First-principles data

1. In₃S₆Sb (P2₁/m): r2SCAN+rVV10 distance to the convex hull 32 meV/atom, atomisation energy per atom 3.55 eV/atom, mass density 4.76 g/cc, ΔEf with SOC -0.629 eV/atom
2. half-Heusler AuLuSn: r2SCAN meta-GGA atomic volume 24.0 A^3/atom; vs expt.: volume = 23.58 Å³/atom (diffraction)
3. K₂(HCO₃)F·H₂O (P2₁/m): r2SCAN with spin–orbit coupling r2SCAN band gap with spin-orbit coupling 5.58 eV
4. Ag₅Ba₁₂Sr (Immm): r2SCAN meta-GGA nearest-neighbour Ag–Ag distance 2.88 Å, dNN(Ba–Ag) 3.38 Å, dNN(Ba–Sr) 4.27 Å